Computed values

copper zirconium fluoride (CuZrF$_6$) in R$\bar{3}$ by DFT-r2SCAN => length of lattice vector a 5.254 Å, c-axis lattice parameter 14.05 Å, density ρ 3.986 g/cc, average nearest-neighbor distance 2.005 Å
Sr2Au10AlGa in P-4m2, -2% uniaxial strain along [001] by DFT-r2SCAN => length of lattice vector a 7.255 Å, c-axis lattice parameter 5.220 Å, density ρ 13.55 g/cc, average nearest-neighbor distance 2.794 Å, minimum first-shell coordination distance d$_{min}$ of Au 2.610 Å, first-shell Au bond distance (max.) 3.286 Å
Ag$_2$P$_2$S$_7$ in C2/m by DFT-r2SCAN => length of lattice vector a 9.053 Å, b-axis lattice constant 10.33 Å, c-axis lattice parameter 5.685 Å, density ρ 3.337 g/cc, average nearest-neighbor distance 2.108 Å, cell angle beta (conventional cell) 109.9 °
silver cadmium gallium selenide (AgCd$_2$GaSe$_4$) in Cm, (010)-plane biaxial strain: +1% by DFT-r2SCAN => length of lattice vector a 15.60 Å, b-axis lattice constant 4.153 Å, c-axis lattice parameter 7.483 Å, density ρ 5.479 g/cc, average nearest-neighbor distance 2.518 Å, minimum first-shell coordination distance d$_{min}$ of Ga 2.380 Å [experiment: unstrained AgCd2GaSe4 (orthorhombic wurtzite superstructure): density 5.763 g/cm³ (calculated from lattice parameters)]
magnesium cadmium mercury telluride (MgCd$_2$Hg$_2$Te$_5$) in I$\bar{4}$m2 by DFT-HSE06 => length of lattice vector a 4.632 Å, c-axis lattice parameter 32.65 Å, density ρ 6.110 g/cc, average nearest-neighbor distance 2.828 Å, minimum first-shell coordination distance d$_{min}$ of Te 2.800 Å, first-shell Te bond distance (max.) 2.845 Å
magnesium nickel tin oxide (MgNiSn$_2$O$_6$) in R3, spin-restricted by DFT-r2SCAN => length of lattice vector a 5.252 Å, c-axis lattice parameter 14.03 Å, density ρ 6.189 g/cc, average nearest-neighbor distance 2.040 Å
Ge$_4$SiC$_5$ in R3m, P = 8 GPa by r2SCAN+rVV10 => length of lattice vector a 2.996 Å, c-axis lattice parameter 43.99 Å, density ρ 5.515 g/cc, average nearest-neighbor distance 1.865 Å, minimum first-shell coordination distance d$_{min}$ of Si 2.394 Å, first-shell Si bond distance (max.) 2.394 Å
A15 Mo$_3$Ge in Pm$\bar{3}$n, P = 1.5 GPa by DFT-r2SCAN => length of lattice vector a 4.931 Å, density ρ 9.986 g/cc, average nearest-neighbor distance 2.538 Å, minimum first-shell coordination distance d$_{min}$ of Ge 2.756 Å, first-shell Ge bond distance (max.) 2.756 Å, volumetric change -0.584 % [experiment: Mo3Ge (A15, Pm-3n) at ambient pressure: a = 4.933 Å; Mo3Ge (cubic, Pm-3n) at ambient pressure: density 9.7 g/cm³]
wurtz-kesterite Ag$_2$ZnSiS$_4$, P = 6 GPa by DFT-HSE06 => length of lattice vector a 6.314 Å, b-axis lattice constant 6.389 Å, c-axis lattice parameter 9.927 Å, density ρ 4.658 g/cc, average nearest-neighbor distance 2.214 Å, minimum first-shell coordination distance d$_{min}$ of Zn 2.280 Å [experiment: Ag2ZnSiS4 (monoclinic, Pc) at ambient pressure: density 4.366 g/cm³ (calculated from X-ray cell)]
Nb-Pt compound NbPt$_3$ in Pmmn, (001)-plane biaxial strain: -0.5% by DFT-r2SCAN => length of lattice vector a 4.567 Å, b-axis lattice constant 5.544 Å, c-axis lattice parameter 4.921 Å, density ρ 18.07 g/cc, average nearest-neighbor distance 2.768 Å, minimum first-shell coordination distance d$_{min}$ of Pt 2.766 Å [experiment: NbPt3 (Pmmn): a = 4.564, b = 5.534 Å (cell quoted from ICSD 645212, on the paper's own axes)]
AuSnSb in P-43m by DFT-r2SCAN => length of lattice vector a 6.778 Å, density ρ 9.329 g/cc, average nearest-neighbor distance 2.922 Å, shortest distance between gold and a neighbouring atom 2.895 Å
Zr$_3$Ni$_4$Ge$_2$Si$_2$ in Immm, (010)-plane biaxial strain: +3% by DFT-r2SCAN => length of lattice vector a 3.989 Å, b-axis lattice constant 6.300 Å, c-axis lattice parameter 13.22 Å, density ρ 7.099 g/cc, average nearest-neighbor distance 2.490 Å, minimum first-shell coordination distance d$_{min}$ of Si 2.354 Å
titanium tungsten boride (Ti$_2$WB$_2$) in P4/mbm by DFT-PBEsol => length of lattice vector a 5.984 Å, c-axis lattice parameter 3.147 Å, density ρ 8.876 g/cc, average nearest-neighbor distance 2.167 Å
V-Pt compound VPt$_7$ in Fm$\bar{3}$m, P = 2 GPa by DFT-r2SCAN => length of lattice vector a 7.838 Å, density ρ 19.54 g/cc, average nearest-neighbor distance 2.771 Å, minimum first-shell coordination distance d$_{min}$ of V 2.771 Å, first-shell V bond distance (max.) 2.771 Å, volumetric change -0.769 %
SnIBr2 in C2/m by HSE06+D3 => length of lattice vector a 7.427 Å, b-axis lattice constant 12.40 Å, c-axis lattice parameter 8.725 Å, density ρ 3.569 g/cc, average nearest-neighbor distance 2.517 Å, cell angle beta (conventional cell) 110.1 °
Mn-Fe-Pt-Ni compound MnFe$_2$Pt$_2$Ni$_5$ in P4mm by DFT-PBEsol => length of lattice vector a 2.616 Å, c-axis lattice parameter 17.34 Å, density ρ 11.90 g/cc, average nearest-neighbor distance 2.501 Å, minimum first-shell coordination distance d$_{min}$ of Fe 2.460 Å, first-shell Fe bond distance (max.) 2.616 Å